Simulation summary

Compound & Symmetry & Case & lab value & Method & Remark & Result \\
\hline
α-ytterbium(II) hydride & - & - & a = 5.875, b = 3.565, c = 6.781 Å (diffraction, on the paper's own axes), density = 8.09 g/cm³ (orthorhombic) & PBEsol & - & lattice constant a 5.625 Å; cell parameter along the b axis 3.480 Å; unit cell dimension c 6.558 Å; crystal density 9.059 g/cc; nearest-neighbor distance averaged over all atoms 2.232 Å; separation of the closest pair of atoms 2.171 Å \\
Bi3SbS3Te3 & Cm & (010) surface, 4.2 Å film & - & HSE06@PBE & - & calculated E_g (direct) 2.476 eV \\
InGa2AlO6 & R3 & Hg substituting for Al, 1 in 4 & - & PBE & - & net spin magnetization integrated over the cell 0.999 Bohr magnetons; largest atomic spin magnetic moment 0.131 Bohr magnetons \\
ordered Ga0.5Al0.5P & #160 & - & - & PBE+D3(BJ) & - & volume per atom 20 Å³/atom \\
(11-20) CoCu surface & #187 & 8.6 Å thick layer & - & RPBE & - & vacuum work function 4.3 eV \\
Al3GaN4 & P-43m & - & - & r²SCAN & - & static dielectric constant κ 8 \\
3R-WS2 & R3m & In substituting for W, 1 in 16 & - & LDA & doubtful: it includes the strain energy of another functional's geometry & substitutional energy 5.4 eV \\
(11-20) NiTeSe surface & #156 & 9.3 Å thick layer & - & revPBE & - & vacuum work function 4.6 eV \\
Fe2Co2PtNi & P4/mmm & (110) surface, 8.2 Å film & - & PBE & - & largest atomic spin magnetic moment 2.978 Bohr magnetons \\
strontium titanium oxide & #160 & neutral Sr-site vacancy, supercell of 35 atoms & - & PBEsol & doubtful & net spin magnetization integrated over the cell 1.983 Bohr magnetons \\
Ti5C2N3 & C2/m & B substituting for N (site 1 of 2), 4.76% B & - & PBE & - & density of electronic states g(E) within roughly 0.4 eV on either side of the Fermi level 0.329 states/eV per atom \\
Hf2SeS3 & - & sheet & - & optB88-vdW & doubtful & EA 5.3 eV \\
(101) C16 Al2Cu surface & - & 7.5 Å thick layer & - & PBE & - & vacuum work function 4.4 eV \\
MgB2TiO6 & #148 & Al incorporated on the Ti sublattice, 1 out of 4 & - & PBE & - & lattice constant a 4.675 Å; unit cell dimension c 14.71 Å; mean dopant–neighbour distance over the 6 closest atoms 1.946 Å; atomic volume change ΔΩ/Ω_0 -1.056 % \\
SrPd2As2 & I4/mmm & (100) surface, 8.7 Å film & - & PBEsol & - & surface energy γ 0.9 J m-2 \\
(11-20) lead sulphide surface & #186 & 4.1 Å thick layer & PbS (Fm-3m): ionisation energy = 5 eV (photoemission threshold) & PBE & - & ionization potential 4.8 eV \\
BaSr2Sc2S6 & #107 & - & - & PBE & doubtful: it includes the strain energy of another functional's geometry & formation energy from the elements -2.0 eV/atom \\
SrAg2Sn2 & I4/mmm & neutral Sn vacancy, 25-atom cell, from the pure elements & - & LDA & - & ΔE_f 1.4 eV \\
Bi2InSb3Te9 & #8 & 2D slab, 1-layer slab & - & r2SCAN+D4 & doubtful & EA 4.6 eV \\
HfZr3CN3 & #160 & neutral H interstitial defect, supercell of 32 atoms & - & LDA & - & density of electronic states g(E) within roughly 0.4 eV on either side of the Fermi level 0.297 states/eV per atom \\
(110) 3C-aluminium nitride surface & - & 9.3 Å thick layer & AlN (P63mc): ionisation energy = 9.5 eV (air-exposed epitaxial film, unchanged after sputter and anneal, synchrotron ARUPS) & r2SCAN+D3(BJ) & - & ionization potential 5.8 eV \\
LiZnPS4 & I-4 & Si substituting for P, 1 in 5 & - & PBEsol & doubtful & substitutional energy 0.0 eV \\
(100) HfNb3N4 surface & #44 & 6.0 Å thick layer & - & r²SCAN & - & vacuum work function 3.9 eV \\
Mg3Cd3S4Se2 & #8 & neutral S-site vacancy (site 4 of 4), 36-atom host supercell, chemical potentials taken from the elemental phases & - & PBEsol & - & ΔE_f 2.5 eV \\